CaO (burnt lime) (space group No. 194) was studied in DFT-LDA, where its volume equals 15.8 Å^3/atom. As measured, CaO (Fm-3m) has a volume of 13.95 Å³/atom (298 K, diffraction).

Within MACE-MPA-0 (machine-learned potential), Cu2NiO3 (space group Pmmn) (remark: not the ground state) is found to have a volume of 10.2 Å^3/atom.

Within r2SCAN meta-GGA, IrIn₂O₆ (space group No. 58) is found to have a volume of 13.2 Å^3/atom.

BaSrSn₃O₈ (space group No. 8) was studied in N12, where its volume equals 15.4 Å^3/atom.

Within DFT (PBEsol), NiPd3Pt4Bi8 (space group P-3m1) is found to have a volume of 22.0 Å^3/atom.

Within r2SCAN meta-GGA, Mg3ZnSe4 (space group I-42m) is found to have a volume of 25.4 Å^3/atom.

Within PET-OMat-S (machine-learned potential), CrGe (chromium monogermanide) (space group No. 191) is found to have a volume of 15.1 Å^3/atom.

Within DFT (PBEsol), LaVOSe₂ (space group No. 12) is found to have a volume of 18.5 Å^3/atom. When it is measured, the volume is 19.20 Å³/atom (293 K, diffraction).

Within DFT (PBEsol), CuInSiSe₄ (space group No. 5) is found to have a volume of 24.4 Å^3/atom.

Ag₂Hg₆BiSbO₁₂ (space group No. 148) was studied in DFT (PBEsol), where its volume equals 15.6 Å^3/atom.

Co₈Al₃Si₅ (space group No. 1) was studied in DFT (PBEsol), where its volume equals 11.0 Å^3/atom.

Within r2SCAN meta-GGA, Ta₂V₄FeIr (space group No. 6) is found to have a volume of 14.2 Å^3/atom.

Within MACE-MPA-0 (machine-learned potential), MgScPd₆ (space group No. 123) is found to have a volume of 16.2 Å^3/atom.

CrIrCo₂ (space group No. 63) was studied in DFT (PBEsol), where its volume equals 11.2 Å^3/atom.

Ni7Ru (space group P-6m2) was studied in MACE-MPA-0 (machine-learned potential), where its volume equals 11.4 Å^3/atom.

Within DFT (PBEsol), YTiO3 (space group R3c) is found to have a volume of 11.7 Å^3/atom. Experiment gives YTiO3 (Pnma) a volume of 11.47 Å³/atom (127 K, diffraction).

Within DFT (PBEsol), Ba2SrPb2Nb4O15 (space group P3m1) is found to have a volume of 13.7 Å^3/atom.

Within MACE-MPA-0 (machine-learned potential), Rh₈Ni (space group No. 139) is found to have a volume of 13.9 Å^3/atom.

TiCo2Al3 (space group P4/mmm) was studied in r2SCAN meta-GGA, where its volume equals 12.8 Å^3/atom.

Within DFT (PBEsol), LaRhBN (space group P4/nmm) is found to have a volume of 13.7 Å^3/atom.

Within PET-OMat-S+D3(BJ) (machine-learned potential), MgHgZnS₃ (space group No. 44) is found to have a volume of 22.4 Å^3/atom.

Within HSE06 hybrid DFT, KBiS₂ (potassium bismuth disulfide) (space group No. 164) is found to have a volume of 27.5 Å^3/atom. As measured, KBiS2 (R-3m) has a volume of 27.18 Å³/atom (293 K, diffraction).

Within r2SCAN meta-GGA, Mn2FeAl (space group Fm-3m) (remark: not the ground state) is found to have a volume of 12.8 Å^3/atom.

Within r2SCAN meta-GGA, InGeTe₃ (space group No. 11) is found to have a volume of 31.9 Å^3/atom.

Within r2SCAN meta-GGA, RhNi₃Cu₃ (space group No. 8) is found to have a volume of 11.6 Å^3/atom.

Within DFT (PBEsol), CoPt₂Ni₃ (space group No. 8) is found to have a volume of 12.2 Å^3/atom.

Within GAM, SrAl2O4 (space group C2) is found to have a volume of 14.3 Å^3/atom. When SrAl2O4 (P21) is measured, the volume is 13.71 Å³/atom (diffraction).

ordered CuIn₀.₅Ga₁.₅Te₄ (space group No. 22) was studied in r2SCAN meta-GGA, where its volume equals 30.4 Å^3/atom.

ZrTiNb2Ge2 (space group Fmm2) was studied in MACE-MPA-0 (machine-learned potential), where its volume equals 18.1 Å^3/atom.

Within SevenNet-l3i5 (machine-learned potential), In₃Ga₄Ge₂ (space group No. 189) is found to have a volume of 22.0 Å^3/atom.

Within DFT (PBEsol), HfRhAs (space group No. 62) is found to have a volume of 15.9 Å^3/atom.

FeCoNi₃Pt₃ (space group No. 12) was studied in DFT (PBEsol), where its volume equals 12.5 Å^3/atom.